Within HSE06, cesium substituting for rubidium in Rb2PdH6 (Fm-3m) (1 of 8 replaced) is found to have a calculated widest gap near the Fermi level of 4.430 eV and a calculated gap between filled and empty levels of 4.430 eV. Within r2SCANh, a neutral oxygen vacancy defect (3-fold site) in TiCu3O4 (P2/m) (32-atom supercell) is found to have a calculated widest gap near the Fermi level of 0.827 eV, a calculated gap between filled and empty levels of 0.827 eV, a net spin moment of the cell of 2 μB and a largest spin moment on one atom of 0.701 μB. In the lab, undoped TiCu3O4 (phase not stated) shows an optical gap of 2.15 eV (powder, Tauc plot with exponent 1/2, UV-Vis DRS Tauc plot). Within vdW-DF-cx, Cd3Hg3S5Se (P1) is found to have a calculated widest gap near the Fermi level of 0.220 eV and a calculated gap between filled and empty levels of 0.220 eV. Tin substituting for selenium (site 1 of 2) in 2H epsilon-GaSe (1 of 16 replaced) was studied in PBEsol+D3(BJ) (remark: doubtful), where its calculated widest gap near the Fermi level equals 0.261 eV. As measured, undoped GaSe (layered bulk, P-6m2) has a band gap of 2.1 eV (photoluminescence). Within HSE06, GdTlSe2 (R-3m) is found to have a calculated widest gap near the Fermi level of 1.629 eV, a calculated gap between filled and empty levels of 1.629 eV and a largest spin moment on one atom of 7.039 μB. A neutral gallium antisite on the silver site in AgGaBr2I2 (P1) (30-atom supercell) was studied in HSE06, where its calculated widest gap near the Fermi level equals 3.498 eV and its calculated gap between filled and empty levels equals 3.498 eV. chalcopyrite MgGeP2 was studied in HSE12, where its calculated widest gap near the Fermi level equals 2.335 eV and its calculated gap between filled and empty levels equals 2.335 eV. In experiments on MgGeP2 (sphalerite, F-43m), the band gap is 2.0 eV. Within r2SCAN0, Cr substituting for Mg (site 1 of 2) in beta-MgMoO4 (C2/m) (1 in 4) (remark: doubtful) is found to have a calculated widest gap near the Fermi level of 2.946 eV. Experiment gives MgMoO4 (C2/m) an optical gap of 4.97 eV (the energy at which the edge's Urbach tails converge, from 100 to 500 K, by optical absorption, on a single crystal). Within HSEsol, B3Si (Imma) is found to have a calculated widest gap near the Fermi level of 2.110 eV and a calculated gap between filled and empty levels of 2.110 eV. Experimentally, B3Si (Imma) has a band gap of 2.0 eV (diffuse reflectance). A nanosheet of In2Ga4Te5Se was studied in r²SCAN, where its calculated widest gap near the Fermi level equals 1.796 eV and its calculated gap between filled and empty levels equals 1.796 eV. Within r²SCAN, tantalum substituting for vanadium (site 3 of 4) in AgVO3 (P1) (1 of 8 replaced) is found to have a calculated widest gap near the Fermi level of 1.674 eV and a calculated gap between filled and empty levels of 1.674 eV. Within HSE06, gold substituting for lead (next to 4 S and 2 Se) in ordered PbS0.5Se0.5 (P4mm) (25% Au-doped) is found to have a calculated widest gap near the Fermi level of 0.686 eV and a calculated gap between filled and empty levels of 0.000 eV. Experiment gives undoped PbS0.5Se0.5 (alloy, Fm-3m) a band gap of 0.33 eV (300 K). A neutral O vacancy (site 1 of 3) in Ca2CoWO6 (P21/c) (40-atom cell) was studied in PBE0-1/3, where its calculated widest gap near the Fermi level equals 1.694 eV, its calculated gap between filled and empty levels equals 1.521 eV, its net spin moment of the cell equals 10 μB and its largest spin moment on one atom equals 2.717 μB. Sulfur substituting for oxygen (3-fold site) in β-HfMo2O8 (C2/c) (1 of 32 replaced) was studied in HISS, where its calculated widest gap near the Fermi level equals 3.335 eV and its calculated gap between filled and empty levels equals 3.335 eV. Within DSH, GaAl3PAs3 (Pmm2) is found to have a calculated widest gap near the Fermi level of 2.145 eV and a calculated gap between filled and empty levels of 2.145 eV. Nitrogen substituting for oxygen (4-fold site) in CaTiO3 (Imma) (1 of 24 replaced) was studied in HSE06 (remark: doubtful), where its calculated widest gap near the Fermi level equals 1.975 eV. In experiments on undoped CaTiO3 (Pnma), the band gap is 3.6 eV (approximate). A neutral bromine antisite on the arsenic site in Zn3AsBr2I (Pm) (28-atom supercell) was studied in LDA, where its calculated widest gap near the Fermi level equals 1.170 eV and its calculated gap between filled and empty levels equals 1.170 eV. Within HSE06+D3(BJ), a neutral sulfur vacancy defect (site 1 of 5) in SnPt4S10 (C2/m) (30-atom supercell) is found to have a calculated widest gap near the Fermi level of 0.620 eV and a calculated gap between filled and empty levels of 0.620 eV. Germanium substituting for tin in ZnSnSb2 (I-42d) (1 of 10 replaced) was studied in HSE12, where its calculated widest gap near the Fermi level equals 0.891 eV and its calculated gap between filled and empty levels equals 0.891 eV. When undoped ZnSnSb2 (chalcopyrite, I-42d) is measured, the band gap is 0.4 eV (298 K). Bi substituting for Ge in RbGeFBr2 (P21/m) (1 in 6) was studied in HSE06, where its calculated widest gap near the Fermi level equals 1.838 eV, its calculated gap between filled and empty levels equals 1.798 eV, its net spin moment of the cell equals 1 μB and its largest spin moment on one atom equals 0.139 μB. Within optB86b-vdW, hafnium substituting for gallium in Ga2Se2Te (I4_1md) (1 of 12 replaced) is found to have a calculated widest gap near the Fermi level of 1.252 eV and a calculated gap between filled and empty levels of 0.000 eV. Bromine substituting for oxygen in zircon LuVO4 (1 of 24 replaced) was studied in HSE06, where its calculated widest gap near the Fermi level equals 2.706 eV, its calculated gap between filled and empty levels equals 2.706 eV, its net spin moment of the cell equals 1 μB and its largest spin moment on one atom equals 0.752 μB. When undoped LuVO4 (I41/amd) is measured, the band gap is 3.8 eV (single crystal). A neutral Se vacancy (site 3 of 6) in Ga8TeSe6S (P3m1) (48-atom cell) was studied in HISS, where its calculated widest gap near the Fermi level equals 0.770 eV and its calculated gap between filled and empty levels equals 0.770 eV. 2H-MoTe2 was studied in HSE06, where its calculated widest gap near the Fermi level equals 1.119 eV and its calculated gap between filled and empty levels equals 1.119 eV. When it is measured, the band gap is 0.88 eV (2H, 300 K, infrared measurement at ambient conditions).